Computed values

L10 iron platinum (at 12 GPa) was studied in WC, where its near-Fermi-level density of states (DOS, window half-width ≈ 0.2 eV) equals 0.645 states/eV per atom, its average vF equals 5.103 10⁵ m/s, its spin polarisation of the electronic states near the Fermi level equals -31.46 % and its maximum local spin moment equals 2.855 μ_B. Experiment gives FePt (P4/mmm) an ordered moment of 2.8 μB (for Fe, by neutron diffraction, on a bulk sample).
Within BEEF-vdW, D019 Ni3Sn (+2.4% uniaxial strain along [1-100]) is found to have a near-Fermi-level density of states (DOS, window half-width ≈ 0.2 eV) of 0.657 states/eV per atom, a strain-induced change in total energy of 4.244 meV atom⁻¹ and a uniaxial stress (tension positive) of 4.212 GPa.
MgYScNi2 (space group I-4m2, #119) (on the lattice of MgYScPt2) was studied in r2SCAN meta-GGA, where its near-Fermi-level density of states (DOS, window half-width ≈ 0.2 eV) equals 0.837 states/eV per atom.
V3Nb3Pt2 (space group R32) was studied in DFT (PBEsol) (remark: doubtful: the average over energy may be far from the value at the Fermi level itself, and can even change the other way), where its near-Fermi-level density of states (DOS, window half-width ≈ 0.2 eV) equals 1.421 states/eV per atom.